When CoSn [Pm-3m] is calculated with SevenNet-0 (machine-learned potential), the longitudinal speed of sound in a polycrystal is 3.893 km/s, the transverse speed of sound in a polycrystal is 0.907 km/s and the elastic Debye temperature is 123.8 K.
When bcc Sn [Im-3m] (at 4.5 GPa) is calculated with mBEEF, the density of states within about 0.2 eV of the Fermi level is 0.513 states/eV per atom and the mean Fermi velocity is 16.57 10⁵ m/s.
We ran r²SCAN on InGa6P4Sb3 [Cm] and found that its lattice constant a is 13.66 Å, its lattice constant b is 4.091 Å, its lattice constant c is 12.25 Å, its density is 4.983 g/cm³, its mean distance to the nearest neighbour is 2.436 Å and its β of the conventional cell is 95.50 °.
When Ce2AgAuSi2 [P3m1] (-4.5% uniaxial strain along [1-100], other dimensions held) is calculated with GGA-PBEsol (remark: doubtful: the average over energy may be far from the value at the Fermi level itself, and can even change the other way), the density of states within about 0.2 eV of the Fermi level is 2.501 states/eV per atom.
When FeCu4CoAl6 [Amm2] is calculated with PET-OMat-S (machine-learned potential) (remark: without LO-TO splitting), the top optical phonon is 356 cm⁻¹.
We ran PET-OMat-S (machine-learned potential) on Ni2PdSn4 [R-3m] and found that its lowest optical phonon at the zone centre (negative if imaginary) is 76.56 cm⁻¹.
When B2 NiTi [Pm-3m] is calculated with r2SCAN-L, the reflectance at 589 nm is 38.97 %, the refractive index at 589 nm is 3.642, the extinction coefficient at 589 nm is 1.524, the refractive index at 193 nm is 1.235 and the extinction coefficient at 193 nm is 2.036.
When A15 Cr3Pt [Pm-3n] (+2.25% biaxial strain in the (111) plane) is calculated with r²SCAN, the lattice constant a is 4.654 Å, the density is 11.59 g/cm³, the mean distance to the nearest neighbour is 2.395 Å, the shortest distance from Pt to its first shell of neighbours is 2.592 Å, the longest distance from Pt to its first shell of neighbours is 2.612 Å and the strain normal to the (111) plane is -2.967 %. Experimentally, unstrained Cr3Pt (A15, Pm-3n) has a = 4.706 Å.
When NbPt8 [I4/mmm] is calculated with GFN1-xTB (tight binding), the volume is 16.9 Å³ per atom.
When Sc2Ti2BiSb [Cmcm] is calculated with HSE, the density of states within about 0.4 eV of the Fermi level is 0.851 states/eV per atom.
We ran r²SCAN on UWB4 [Cmmm] (+2% biaxial strain in the (001) plane) (remark: doubtful) and found that its volume is 10.9 Å³ per atom.
We ran GGA-PBEsol on WC-type TaC and found that its elastic constant C13 is 147.8 GPa, its elastic constant C33 is 787.1 GPa, its elastic constant C44 is 86.81 GPa, its Poisson's ratio (Hill average) is 0.295, its longitudinal speed of sound in a polycrystal is 5.978 km/s and its transverse speed of sound in a polycrystal is 3.222 km/s. In experiments on TaC (Fm-3m), the Poisson's ratio is 0.24 (298 K).
When ordered Mn2FeGe0.5Si0.5 [P-4m2] (-2.4% biaxial strain in the (001) plane) is calculated with GGA-PBEsol (remark: doubtful), the lattice constant a is 3.851 Å, the lattice constant c is 5.747 Å, the density is 8.419 g/cm³, the mean distance to the nearest neighbour is 2.393 Å, the shortest distance from Mn to its first shell of neighbours is 2.384 Å and the longest distance from Mn to its first shell of neighbours is 2.936 Å.
When Sc2PtGa [P4/mmm] is calculated with GGA-PBEsol (remark: doubtful: differences from other cells or methods may come from unequal k-meshes, smearings or other settings), the elastic constant C44 is 66.74 GPa.
When TiAlCo2 [P4/mmm] is calculated with mBEEF, the density of states within about 0.2 eV of the Fermi level is 0.309 states/eV per atom, the mean Fermi velocity is 4.488 10⁵ m/s, the spin polarisation near the Fermi level is 92.57 % and the largest spin moment on one atom is 0.892 μB. Measurements on TiAlCo2 (Fm-3m) find an ordered moment of 0.35 μB (for Co).
We ran mBEEF on Rb2NaFeBr6 [Fm-3m] (remark: not the ground state) and found that its net moment is 0.50 μB per atom.